DFT results

At the HSE06@PBE level, HfZrO4 in I41/a (+1.5% biaxial strain in the (001) plane) shows a theoretical direct band gap of 6.083 eV.
At the DFT (PBE) level, anosovite-type tritantalum pentanitride (-1.2% isotropic strain within the (001) plane) shows an average volume per atom of 12.8 Å3/atom. In experiments on unstrained Ta3N5 (Cmcm), the volume is 12.82 Å³/atom (diffraction).
According to DFT (PBEsol), PtNi3GeSi3 in Pm (at 9 GPa) has an average volume per atom of 12.4 Å3/atom.
At the SevenNet-0 (machine-learned potential) level, Zr5C2N3 in C2/m (-0.75% uniaxial strain along [100]) shows an average volume per atom of 12.6 Å3/atom.
At the DFT (LDA) level, trigonal Se4 Sn1 W1 in P3m1 (remark: doubtful: it includes the strain energy of another functional's geometry) shows an enthalpy of formation of -0.21 eV/atom.
According to DFT (PBE), cubic Bi1 Cs2 F6 Rb1 in Fm-3m has a lowest ω_opt(Γ) (< 0 if imaginary) of -75.99 1/cm.
At the DFT (PBE) level, triclinic Li3 O12 Te4 V1 in P1 shows an enthalpy of formation of -1.52 eV/atom.
According to PET-OMat-S (machine-learned potential), tetragonal Al4 As2 N1 P1 in P-42m (remark: without LO-TO splitting) has a maximum zone-center phonon frequency (no LO-TO splitting) of 476 1/cm.